At the SevenNet-0 (machine-learned potential) level, orthorhombic Sc₃Ni₆Zn₂In in No. 71 shows a GH of 12.35 GPa, a VRH Young's modulus of 35.83 GPa, a maximum phonon frequency at Γ (simulation cell) of 209.9 cm^-1, a Hill-averaged Poisson ratio of 0.450, a vL (polycrystal) of 4.393 km s⁻¹ and a speed of sound (shear waves, polycrystal) of 1.323 km s⁻¹. According to HSE, cubic Ti₄Si₃C in No. 221 has an electronic DOS in a window of about ±0.4 eV centered on the Fermi energy of 0.177 states/eV per atom, a GH of 64.75 GPa, a VRH Young's modulus of 168.9 GPa, a maximum phonon frequency at Γ (simulation cell) of 479.9 cm^-1, a Hill-averaged Poisson ratio of 0.304 and a vL (polycrystal) of 7.516 km s⁻¹. According to HSE, orthorhombic Sn₂HfSiO₈ in No. 35 has a theoretical bandgap energy of 3.9 eV. At the r²SCAN level, trigonal ScAl₅N₆ in No. 157 shows an elastic stiffness coefficient c33 of 306.6 GPa, an elastic stiffness coefficient c44 of 111.9 GPa, a Hill-averaged Poisson ratio of 0.271, a vL (polycrystal) of 10.14 km s⁻¹, a speed of sound (shear waves, polycrystal) of 5.688 km s⁻¹ and a Debye temperature from elastic wave velocities of 848.0 K. At the r²SCAN level, cubic MgAuIn in No. 216 (remark: without LO-TO splitting) shows a top zone-centre optical mode of 206 cm^-1. At the optB88-vdW level, CuRuCo4Ni4 in P2/m shows an electronic DOS in a window of about ±0.4 eV centered on the Fermi energy of 1.267 states/eV per atom, a spin polarization P close to the Fermi level of -42.32 % and a largest local spin magnetic moment μ_spin of 1.621 μ_B. At the r2SCANh level, tetragonal ordered Sc₀.₅Al₀.₅N in No. 115 (at 8 GPa) shows a theoretical lowest direct bandgap of 4.125 eV. At the GGA-PBEsol level, orthorhombic B₂S₃ in No. 36 shows a volume per atom of 14 Å^3/atom. When B2S3 (P21/c) is measured, the volume is 20.04 Å³/atom (diffraction).